First-principles data

Q: What does LDA give for Zn17ScLa17GeSi18 (Pmm2)?
A: The density is 6.02 g/cm³, the energy above competing phases is 25 meV/atom and the states at Fermi level is 0.77 per eV per atom.

Q: What does r²SCAN+rVV10 give for C4N4S3 (Pbcn)?
A: The volume is 15.4 Å³ per atom.
As measured, it has a volume of 16.31 Å³/atom (293 K, diffraction).

Task: estimate the LDA result for Ti4In2N3 (R-3m).
Answer: volume 12.5 Å³ per atom

Q: What does r2SCAN give for BiNi2V (Cmcm)?
A: The formation energy is -0.05 eV per atom.

Q: What does G0W0@r²SCAN give for Dy11Y5O24 (P1) (remark: 4f levels left out)?
A: The calculated band gap by G0W0 is 6.11 eV.

Q: What does r2SCAN give for Ca2SiO4 (R-3)?
A: The net magnetic moment is 0.00 μB per atom.

Task: estimate the r2SCAN result for Zn7Ir22Nb7 (C2/m).
Answer: volume 14.7 Å³ per atom

Q: What does r2SCAN give for Sn6Ti9Hf3C8 (Pm)?
A: The formation energy is -0.81 eV per atom.

Task: estimate the r2SCAN result for AlSiCN (Pmc21).
Answer: shear modulus 163 GPa and Young's modulus 391 GPa

Task: estimate the HSE06 result for ZnScPO4F2 (Pna21).
Answer: formation energy -2.85 eV per atom

Task: estimate the HSE06 result for Zn2BaO3 (Immm).
Answer: calculated band gap 3.16 eV

Q: What does r2SCAN give for PdRuCo (R-3m)?
A: The volume is 13.3 Å³ per atom.

Task: estimate the r2SCAN result for interstitial O in Cs16W7O29 (Pm).
Answer: binding energy of one added O atom 1.22 eV, volume that one added O atom takes up 4.3 Å³ and change of the cell's net moment with one O atom added 0.00 μB

Q: What does r²SCAN+U give for TiHfCa2O6 (R3)?
A: The density is 5.22 g/cm³ and the energy above competing phases is 46 meV/atom.

Q: What does r2SCAN give for ReCuN2 (P-6m2)?
A: The volume is 10.7 Å³ per atom.

Q: What does GW (G0W0@r²SCAN) give for pseudocubic In2CdSe4 (start: r²SCAN)?
A: The calculated band gap is 2.09 eV.
Measurements on it find a band gap of 1.51 eV (α, 300 K, indirect, absorption).